Computed values

wurtzite ZnS (space group P63mc), started as wurtzite by TPSS (remark: doubtful: it includes the strain energy of another functional's geometry) → energy relative to the R3m (form 1) phase 0.45 meV/atom
Ni5Te8 (space group P-3m1), -0.8% biaxial strain in the (11-20) plane by PET-OMat-S (machine-learned potential) → average volume per atom 21.4 A^3/atom
MnFe3 (space group P4/mmm), +2% biaxial strain in the (110) plane by DFT (PBE) → average volume per atom 11.5 A^3/atom
hexagonal tungsten silicide by MACE-MPA-0 (machine-learned potential) → energy relative to the MoSi2-type phase 72.00 meV/atom
SiGe7 (space group P-43m, cubic), (111) biaxial strain, ε∥ = +1.6%, ε⊥ = 0 by Tersoff (force field) → total energy per atom referenced to zero strain 6.898 meV/atom, average in-plane stress (tensile positive) 2.994 GPa
AlIn2Sc2N5 (space group R3m, rhombohedral), -2.25% [0001] uniaxial strain, lateral dimensions fixed by DFT (PBEsol) → average nearest-neighbor distance ⟨dNN⟩ 2.198 Å, shortest In nearest-neighbour distance 2.263 Å, longest In–neighbour distance in the first coordination sphere 2.300 Å
AlB3N4 (space group C2/m, monoclinic) by r2SCAN+D3(BJ) → unit cell dimension a 27.03 Å, unit-cell edge length b 2.613 Å, c 4.455 Å, density ρ 2.448 g/cm3, average nearest-neighbor distance ⟨dNN⟩ 1.493 Å, conventional-cell β 95.36 deg
C15 Fe2Zr (space group Fd-3m, cubic) by DFT (PBE) → average volume per atom 14.8 A^3/atom; vs expt.: volume = 14.83 Å³/atom (diffraction)
Zn2CdMgS4 (space group P3m1, trigonal) by SevenNet-0 (machine-learned potential) → average volume per atom 22.4 A^3/atom
Ga4Mn (space group Im-3m, cubic), (001) plane strained biaxially by +2.4% by DFT (PBEsol) (remark: doubtful) → total energy per atom referenced to zero strain 11.38 meV/atom
rock-salt ScN (space group Fm-3m) by DFT (PBE) → vL (polycrystal) 9.752 km s⁻¹, transverse elastic wave velocity in the polycrystal 6.040 km s⁻¹, θD^el 879.3 K; vs expt.: Debye temperature = 721 K
cubic perovskite lanthanum aluminum oxide, (001) plane strained biaxially by -1.5% by HSE06@PBE → computed electronic band gap 4.87 eV; vs expt.: unstrained LaAlO3 (perovskite, R-3c): band gap = 5.6 eV
MoWO6 (space group P21/c, monoclinic) by PBE0@PBE → computed electronic band gap 2.36 eV
Cu3PdN (space group Pm-3m), +1.5% biaxial strain in the (110) plane by WC → near-Fermi-level density of states (DOS, window half-width ≈ 0.2 eV) 0.101 states/eV per atom, total energy per atom referenced to zero strain 3.435 meV/atom
Al2ZnGeN4 (space group Pm, monoclinic), same cell size and shape as ZnAl2SnN4 by HSE06@PBE → computed electronic band gap 2.45 eV
Sr2RuNbO6 (space group P4/mmm), at 4.5 GPa by DFT-LDA (remark: doubtful) → magnetic moment 0.07 Bohr magnetons per atom
MoZrCN (space group R3m, rhombohedral) by MACE-MPA-0 (machine-learned potential) → G_VRH 100.7 GPa, Hill-averaged Young's modulus 263.3 GPa, elastic tensor component C11 361.8 GPa, elastic tensor component C12 178.0 GPa, elastic tensor component C13 161.8 GPa, elastic tensor component C33 325.6 GPa
WTiZrSi6 (space group P2, monoclinic), (001) biaxial strain, ε∥ = +1.5%, ε⊥ = 0 by DFT (r2SCAN) → near-Fermi-level density of states (DOS, window half-width ≈ 0.2 eV) 0.248 states/eV per atom, total energy per atom referenced to zero strain 8.906 meV/atom, average in-plane stress (tensile positive) 6.343 GPa
Cu3Co (space group P-6m2, hexagonal) by MACE-MPA-0 (machine-learned potential) → lowest q = 0 optical phonon frequency ν_opt (minus sign if imaginary) 75.18 cm-1
Ga4InAsSb4 (space group R3m, rhombohedral), (0001) plane strained biaxially by +2% by vdW-DF-C09 → near-Fermi-level density of states (DOS, window half-width ≈ 0.2 eV) 0.051 states/eV per atom
akimotoite (MgSiO3) (space group R-3) by SevenNet-0 (machine-learned potential) → ΔE (vs. Imm2 phase) -130.4 meV/atom
Si5Ge3 (space group P-43m, cubic), (111) plane strained biaxially by +1.2% by PBE0@PBE → computed electronic band gap 1.59 eV
tetragonal germanium oxide by DFT-LDA → density ρ 6.303 g/cm3, average nearest-neighbor distance ⟨dNN⟩ 1.873 Å, unit cell dimension a 4.384 Å, c 2.868 Å, average Ge-site bond length (6 nearest neighbors) 1.880 Å; vs expt.: density = 6.239 g/cm³ (α, tetragonal, 293 K), a = 4.396 Å (298 K, X-ray powder diffraction)
GaAuO2 (space group P3m1, trigonal) by DFT (PBE) → Fermi velocity averaged over the Fermi surface 1.290 10⁵ m/s